At the PBEsol level, tetragonal IrPt4 in I4/m (-1% uniaxial deformation along [110]) shows a volume of 14.8 Å³/atom. At the r2SCAN-L level, trigonal AlBNP in P3m1 (under 10 GPa) shows a volume of 10.9 Å³/atom. According to r2SCAN, tetragonal copper nitroprusside (C5CuFeN6O) (+2.4% biaxial strain parallel to (001)) has a volume of 20.4 Å³/atom. At the r2SCAN level, trigonal N4TiW2Zr in P3m1 shows a volume of 10.4 Å³/atom. At the r2SCAN level, cubic AuHfPd4 in F-43m shows a volume of 16.4 Å³/atom. According to PBEsol+D3(BJ), hexagonal cadmium telluride (+2% biaxial strain parallel to (11-20)) has a volume of 33.8 Å³/atom. Measurements on unstrained CdTe (F-43m) find a volume of 34.01 Å³/atom (diffraction). According to r2SCAN, tetragonal Ag4Se4Ti in I-42m has a volume of 24.9 Å³/atom. At the r2SCAN level, O3-sodium cobalt oxide (+1% biaxial strain parallel to (0001)) shows a volume of 9.4 Å³/atom. At the HSE06 level, monoclinic LuS4V in C2/c shows a volume of 19.5 Å³/atom. According to r2SCAN+rVV10+SOC, Pd5CdP in P4/mmm has a volume of 15.3 Å³/atom. According to PET-OMat-S (machine-learned potential), tetragonal Ag2LaSi2 in I4/mmm has a volume of 19.9 Å³/atom. Measurements on it find a volume of 19.63 Å³/atom (diffraction). At the r2SCAN level, cubic Mg4SeTe3 in Pm-3m shows a volume of 25.0 Å³/atom. According to MACE-MPA-0 (machine-learned potential), ScHfRuCo in F-43m has a volume of 16.1 Å³/atom. At the PET-MAD-S 1.6 (machine-learned potential) level, monoclinic MoN3Ti2Zr6 in C2/m shows a volume of 16.9 Å³/atom. According to MS2, cubic RhRu7 in Fm-3m has a volume of 13.3 Å³/atom. At the HSE06 level, tetragonal CdPb6S7 in I4/mmm shows a volume of 26.0 Å³/atom.